First-principles data

Task: estimate the r2SCAN+rVV10 result for ScNiCu (Cmcm).
Answer: E<sub>f</sub> -0.36 eV/atom

Task: estimate the LDA result for LaYSbO<sub>2</sub> (I4mm).
Answer: near-Fermi-level density of states (DOS, window half-width ≈ 0.2 eV) 0.159 states/eV per atom

Task: estimate the r2SCAN result for InAl<sub>4</sub>P<sub>4</sub>As (R3m) (-2% [1-100] uniaxial strain).
Answer: mean ε<sub>trans</sub> 0.517 %

Task: estimate the HSE06 result for LiCu<sub>2</sub>VS<sub>3</sub>Se (Cm).
Answer: Γ-point frequency of the computational cell's topmost phonon branch 485.6 cm-1 and energy relative to the composition-weighted average of Cu<sub>3</sub>VS<sub>3</sub>Se and Li<sub>3</sub>VS<sub>3</sub>Se in their R3m forms -3.955 meV per atom

Q: What does TPSS give for CaLaPdAg (Amm2) (remark: doubtful: it includes the strain energy of another functional's geometry)?
A: The E<sub>f</sub> is -0.46 eV/atom.

Task: estimate the HSE06 result for CoRhAs<sub>2</sub> (Pmn2<sub>1</sub>).
Answer: longitudinal sound velocity v<sub>l</sub> (polycrystalline) 5.496 km/s, transverse sound velocity v<sub>t</sub> of the polycrystalline aggregate 2.886 km/s and Debye temperature (elastic) 397.3 K

Task: estimate the PET-OMAD-S+D3(BJ) (machine-learned potential) result for LiMgZrAu (F-43m).
Answer: volume per atom 16.7 Å³/atom

Task: estimate the HSE06 result for ordered In<sub>0.5</sub>Al<sub>0.5</sub>S (C2/c).
Answer: CBM effective mass 0.26 m_e

Q: What does LDA+U give for AuSeO<sub>3</sub> (P-1) (remark: doubtful)?
A: The direction-averaged hole mass m<sub>h</sub> (harmonic mean) is 0.836 m_e.

Q: What does PBEsol give for Ba3V2O8 (R-3m) (+1.5% uniaxial strain along [1-100])?
A: The volume per atom is 15.6 Å³/atom.
As measured, unstrained Ba3V2O8 (R-3m) has a volume of 15.88 Å³/atom (diffraction).

Task: estimate the rVV10 result for SnSe (P3m1) (-2.4% biaxial strain in the (0001) plane) (remark: doubtful: it relaxed to a cell whose proportions differ from the given one's by over 8%; without LO-TO splitting).
Answer: top zone-centre optical mode 174 cm-1

Q: What does PBEsol give for ordered Mg<sub>0.25</sub>Cd<sub>0.75</sub>Se (P-43m) (remark: doubtful)?
A: The ε<sub>∞</sub> (isotropic average) is 6.861 and the orientationally averaged refractive index in the long-wavelength limit is 2.619.

Task: estimate the LDA result for CaMo<sub>2</sub>O<sub>4</sub> (I4<sub>1</sub>/amd).
Answer: largest local magnetic moment (spin contribution) 1.412 μB

Q: What does PBEsol give for As<sub>2</sub>O<sub>2</sub>Se (I4/mmm) (remark: without LO-TO splitting)?
A: The top zone-centre optical mode is 454 cm-1.

Q: What does MACE-MPA-0 (machine-learned potential) give for Nb3SnS8 (P-3m1) (remark: doubtful: it includes the strain energy of another functional's geometry)?
A: The energy relative to the composition-weighted average of SnS<sub>2</sub> and NbS<sub>2</sub> in their P-3m1 forms is 74.22 meV per atom.

Q: What does PBEsol give for NaLaScNbO6 (R3)?
A: The bulk modulus K is 97 GPa.

Task: estimate the PET-OMat-S (machine-learned potential) result for ZrNbSn2Sb2 (P4mm).
Answer: polycrystalline shear modulus in the Voigt-Reuss-Hill approximation 55.97 GPa, Hill Young's modulus E<sub>H</sub> 140.2 GPa, C<sub>11</sub> 141.0 GPa, C<sub>12</sub> 89.55 GPa, C<sub>13</sub> 48.87 GPa and C<sub>33</sub> 191.1 GPa

Task: estimate the LDA result for Cs<sub>2</sub>N<sub>3</sub>Br (P4/mbm).
Answer: computed lowest direct bandgap 3.751 eV

Q: What does r2SCAN give for AgGaCl<sub>3</sub>Br (P1) (+2% [100] uniaxial strain) (remark: without LO-TO splitting)?
A: The top zone-centre optical mode is 359 cm-1.

Q: What does SevenNet-l3i5 (machine-learned potential) give for bismuth indate (Pna2<sub>1</sub>) (-1.2% (001) biaxial strain)?
A: The elastic strain energy is 2.221 meV per atom and the mean in-plane normal stress in the tension-positive convention is -2.000 GPa.

Task: estimate the r2SCAN result for MgZn3O4 (Cmmm) (-0.8% uniaxial strain along [100]).
Answer: maximum first-shell bond length around oxygen 2.161 Å and mean ε<sub>trans</sub> 0.240 %

Task: estimate the rev-vdW-DF2 result for TaPt<sub>2</sub>S<sub>3</sub>Te<sub>3</sub> (Cm) (remark: doubtful: it includes the strain energy of another functional's geometry).
Answer: E<sub>f</sub> -0.47 eV/atom

Q: What does MACE-MPA-0 (machine-learned potential) give for NbRu3Si4 (R3)?
A: The C<sub>44</sub> is 82.99 GPa, the ν<sub>H</sub> is 0.296, the longitudinal sound velocity v<sub>l</sub> (polycrystalline) is 6.700 km/s, the transverse sound velocity v<sub>t</sub> of the polycrystalline aggregate is 3.604 km/s and the Debye temperature (elastic) is 500.1 K.

Task: estimate the PBEsol result for Y<sub>2</sub>W<sub>2</sub>S<sub>9</sub> (P-1).
Answer: Debye temperature (elastic) 266.9 K

Task: estimate the PBEsol result for ordered Ti<sub>0.5</sub>Hf<sub>0.5</sub>Zn<sub>2</sub> (F-43m).
Answer: magnetization M 0.32 Bohr magnetons per atom

Q: What does PBEsol give for NaBaSeF (P4/nmm)?
A: The direction-averaged hole mass m<sub>h</sub> (harmonic mean) is 0.878 m_e, the polycrystalline shear modulus in the Voigt-Reuss-Hill approximation is 21.20 GPa, the Hill Young's modulus E<sub>H</sub> is 54.06 GPa, the C<sub>11</sub> is 77.31 GPa and the C<sub>12</sub> is 18.29 GPa.

Task: estimate the r2SCAN result for Ag<sub>2</sub>CdGeS<sub>4</sub> (I-42m).
Answer: unit-cell parameter a 5.608 Å, lattice parameter c 11.71 Å, mass density 4.771 g/cc, average distance from each atom to its closest neighbor 2.354 Å and average nearest-neighbor distance around S (CN = 4) 2.471 Å
In experiments on Ag2CdGeS4 (orthorhombic), the density is 4.827 g/cm³ (calculated from X-ray cell).

Task: estimate the MVS result for RbKPdBr<sub>4</sub> (Pmmm) (remark: doubtful).
Answer: direction-averaged hole mass m<sub>h</sub> (harmonic mean) 3.891 m_e

Task: estimate the optB88-vdW result for Heusler MgNi<sub>2</sub>Sb.
Answer: volume per atom 14.8 Å³/atom
Measurements on MgNi2Sb (Fm-3m) find a volume of 13.84 Å³/atom (diffraction).

Task: estimate the LDA result for ZrSi<sub>3</sub>CGe<sub>3</sub> (Pmm2).
Answer: volume per atom 19.2 Å³/atom

Task: estimate the PBEsol result for ZrTiGe<sub>2</sub>O<sub>8</sub> (Immm) (under 10 GPa pressure).
Answer: lowest Γ-point phonon frequency excluding acoustic modes (imaginary reported as negative) -37.62 cm-1

Q: What does PBEsol0 give for stibnite diantimony trisulfide (Pnma) (under uniaxial strain of +2% in the [001] direction, other dimensions fixed)?
A: The computed lowest direct bandgap is 2.711 eV.
As measured, unstrained Sb2S3 (Pnma) has a smallest direct gap of 1.72 eV (single crystal, direct, optical absorption).